Calculated properties

compound; symmetry; expt.; method; computed bandgap energy [eV]
magnesium scandium sulfide; Pbam; MgSc2S4 (Fd-3m): band gap = 3.0 eV (powder, 300 K, optical); HSE06 hybrid DFT; 1.69
Fe2Co7Si3O16; R3m; -; HSE06 hybrid DFT; 2.43
Al4IrCo2; P4/mmm; -; r2SCAN meta-GGA; 0.00
InRuAs2; Pm; -; r2SCAN+rVV10; 0.00
Hg3(BH4)2Te2; I213; -; HSE06 hybrid DFT; 3.26
BeBa2N2; C2/m; -; HSE06 hybrid DFT; 1.74
wurtzite-derived Mg2SbN3; -; -; HSE06 hybrid DFT; 2.73
MgLi2SiTe4; C2/m; -; r2SCAN+rVV10; 0.92
Nb3TaK2O11; P1; -; r2SCAN meta-GGA; 2.81
LiGaO2; I-42d; LiGaO2 (Pna21): band gap = 5.6 eV (powder, optical band gap); r2SCAN+rVV10; 3.93
BiAcOTeS; P4/nmm; -; HSE06 with spin-orbit coupling; 0.25
CdK4Rb2P2Te; R-3m; -; r2SCAN meta-GGA; 1.25